Computed values

Hf5ZrN6 [P-6m2], at 8 GPa; DFT (LDA); calculated energy gap: 0.00 eV
tetragonal La2NiIn5Ga5 [I-4m2]; DFT (PBE); formation energy: -0.29 eV per atom
W2MoSi6 [C222], -3.6% biaxial strain in the (010) plane; PET-OMat-S (machine-learned potential) (remark: without LO-TO splitting); highest-frequency Γ mode without LO–TO splitting: 471 cm^-1
monoclinic Hf3TeSSe4 [Cm]; DFT (r2SCAN) (remark: doubtful); effective mass of electrons: 0.45 m0
orthorhombic Pd5CoSi2Ge [Amm2], -3% uniaxial strain along [100]; PET-OMat-S (machine-learned potential); cell volume per atom: 14.2 Å^3/atom
tetragonal In5Bi3 [I4/mcm], +1.5% uniaxial strain along [110], other dimensions held; DFT (PBE); average nearest-neighbor distance ⟨dNN⟩: 3.280 Å; smallest first-neighbour distance of indium: 3.223 Å; longest In bond length in the first coordination shell: 3.950 Å
tetragonal perovskite barium titanium oxide; DFT (PBEsol); effective mass of electrons: 0.64 m0; vs experimental value: electron mass = 6.5 m_e (n-type)
orthorhombic Hf3TiC4 [Pmmm], -1% biaxial strain in the (001) plane; DFT (PBE); calculated energy gap: 0.00 eV
monoclinic Ta3VS10 [Pm]; PET-MAD-S 1.6 (machine-learned potential); softest optical mode frequency at q = 0 (negative if unstable): -118.6 cm^-1
TiNbN2 [P4/mmm], +2% uniaxial strain along [100]; rVV10; density of electronic states g(E) within roughly 0.2 eV on either side of the Fermi level: 0.501 states/eV per atom; average Fermi velocity: 7.296 10⁵ m/s; σ_uniaxial (tensile > 0): 5.426 GPa
hexagonal In2SeS [P-6m2]; PBE+D3; calculated lowest direct band-gap energy E_dir: 0.365 eV
theta-aluminium oxide; DFT (LDA); effective mass of electrons: 0.38 m0
cubic SnSi3C4 [P-43m]; DFT (LDA); softest optical mode frequency at q = 0 (negative if unstable): 221.8 cm^-1; mean clamped-ion dielectric constant: 7.839; directionally averaged long-wavelength refractive index: 2.800; birefringence Δn (ne − no): 0.000
rock-salt tantalum monocarbide [Fm-3m], -2.4% biaxial strain in the (001) plane; DFT (r2SCAN); softest optical mode frequency at q = 0 (negative if unstable): 490.1 cm^-1
orthorhombic SnGeSi2O8 [Pmmm], +1% uniaxial strain along [010]; DFT (PBEsol); effective mass of electrons: 0.29 m0
cubic PbGe [F-43m]; DFT (r2SCAN); bulk modulus: 42 GPa
CoNi2Cl6, sheet; DFT (PBEsol); average nearest-neighbor distance ⟨dNN⟩: 2.362 Å; geometric thickness (center to center of the outermost atoms): 2.632 Å; cell parameter a: 3.410 Å; b lattice parameter: 17.94 Å; mean distance d_avg of the 6 nearest atoms from the Co site: 2.388 Å
rhombohedral ScIn2AlO6 [R3]; SevenNet-l3i5 (machine-learned potential); softest optical mode frequency at q = 0 (negative if unstable): 152.7 cm^-1
Ruddlesden-Popper distrontium stannate [I4/mmm]; DFT (PBEsol); cell parameter a: 4.063 Å; unit cell dimension c: 12.55 Å; mass per unit volume: 5.734 g/cm3; average nearest-neighbor distance ⟨dNN⟩: 2.141 Å; vs experimental value: a = 4.037, c = 12.53 Å (K2MgF4 type)
monoclinic GeSi3C3Sn [Pm]; PET-OMat-S (machine-learned potential); Debye characteristic temperature from elastic data: 608.5 K
hcp cobalt metal [P63/mmc], +1.2% biaxial strain in the (0001) plane; DFT (PBEsol) (remark: without LO-TO splitting); highest-frequency Γ mode without LO–TO splitting: 267 cm^-1
zinc-blende AlAs [F-43m], -2% biaxial strain in the (001) plane; GFN1-xTB (tight binding); cell volume per atom: 21.3 Å^3/atom; vs experimental value: unstrained AlAs (F-43m): volume = 22.67 Å³/atom (diffraction)
rhombohedral Y2Mn5Co12 [R-3m]; DFT (PBE); cell volume per atom: 12.5 Å^3/atom
orthorhombic BaSnZr2O6 [Pmm2], -0.5% biaxial strain in the (001) plane; r²SCAN+SOC; calculated lowest direct band-gap energy E_dir: 3.323 eV